With r2SCAN meta-GGA, we obtain for CrCl3 (Pm-3m) (on the lattice of MoCl3) a largest spin moment on one atom of 2.894 μB. In experiments on CrCl3 (R-3), the ordered moment is 2.86 μB (for Cr, at 5.5 K, by neutron diffraction, on a single crystal). With vdW-DF3-opt1, we obtain for intermetallic MoCu (Pnma) a formation energy of 0.2 eV per atom. Calculations on intermetallic Mg₆LaSc (P4/mmm) with r2SCAN meta-GGA yield a formation energy of -0.1 eV per atom. With r2SCAN meta-GGA, we obtain for Ca₄Sn₂S₃O₅ (Pm) (ε_biax = -1% in the (001) plane) (remark: doubtful) a hole mass (harmonic mean over directions) of 0.852 m_e. With HSE06 hybrid DFT, we obtain for Hf4Ru5In (P4/mmm) a theoretical band gap of 0.0 eV. With DFT-LDA, we obtain for KUCuS₃ (potassium uranium copper sulfide) (Cmcm) a formation energy of -1.2 eV per atom. With PET-OMat-S (machine-learned potential), we obtain for intermetallic Pt₃Ti₂CuAl₆ (Cmmm) a volume of 15 Å³ per atom. With DFT (PBEsol), we obtain for PdInCl₆ (palladium indium chloride) (P1̄) a formation energy of -0.7 eV per atom. Calculations on vacancy-ordered double perovskite Rb₂SeBr₆ (uniaxial [111] strain of +2.4%, laterally clamped) with DFT (PBEsol) (remark: doubtful) yield a hole mass (harmonic mean over directions) of 1.033 m_e. Calculations on VSSe (Cm) (no spin) with r2SCAN+D3(BJ) yield a volume of 18 Å³ per atom. Calculations on Sn₄Ge₅Si₅ (R3m) (ε_biax = -2% in the (0001) plane) with DFT (PBEsol) yield a volume of 24 Å³ per atom. With r2SCAN meta-GGA, we obtain for GaInO₃ (gallium indium oxide) (P2/m) a formation energy of -1.7 eV per atom.